LDA gives Ga4B2N3P3 in P3m1 a volume of 12.7 Å³/atom. LDA gives tetragonal ordered Ca₀.₅Ba₀.₅ZrO₃ in P4/mmm a volume of 13.9 Å³/atom. PET-MAD-S 1.6 (machine-learned potential) gives monoclinic Mg₂ZnS₂Se in Cm a volume of 22.7 Å³/atom. MACE-MPA-0 (machine-learned potential) predicts that trigonal In₂GaP₂As in P3m1 has a volume of 25.7 Å³/atom. LDA predicts that double perovskite Ba2YBiO6 in Fm-3m has a volume of 15.4 Å³/atom. Experimentally, Ba2YBiO6 (Fm-3m) has a volume of 15.73 Å³/atom (diffraction). r²SCAN gives tetragonal HfTi₃NbN₅ in I4mm a volume of 10.3 Å³/atom. MACE-MPA-0 (machine-learned potential) gives MnCoSn2 in P6/mmm a volume of 17.9 Å³/atom. PET-OMAD-S (machine-learned potential) predicts that BAlN2 in P3m1 has a volume of 8.2 Å³/atom. MACE-MPA-0 (machine-learned potential) predicts that orthorhombic ordered HfS₁.₅Te₀.₅ in Ima2 has a volume of 25.4 Å³/atom. GFN1-xTB (tight binding) predicts that rhombohedral Sn₄Ge₅C in R3m has a volume of 25.3 Å³/atom. RPBE gives Au in Im-3m a volume of 18.5 Å³/atom. Experimentally, Au (Fm-3m) has a volume of 16.96 Å³/atom (diffraction). GGA-PBEsol gives Ru3Ni in P-6m2 (+3% biaxial strain in the (0001) plane) a volume of 13.2 Å³/atom. SevenNet-0 (machine-learned potential) gives Mg2ZnCu3 in R-3m a volume of 14.8 Å³/atom. EAM (force field) predicts that B2 TiAu in Pm-3m has a volume of 18.1 Å³/atom. As measured, it has a volume of 17.23 Å³/atom (diffraction). GGA-PBEsol gives tetragonal TiPdGe in P4/nmm a volume of 15.5 Å³/atom. When TiPdGe (P-62m) is measured, the volume is 15.52 Å³/atom (293 K, diffraction). MACE-MPA-0 (machine-learned potential) predicts that orthorhombic NiAg₂Al₅ in Pmm2 ((001)-plane biaxial strain: -1.2%) has a volume of 15.4 Å³/atom.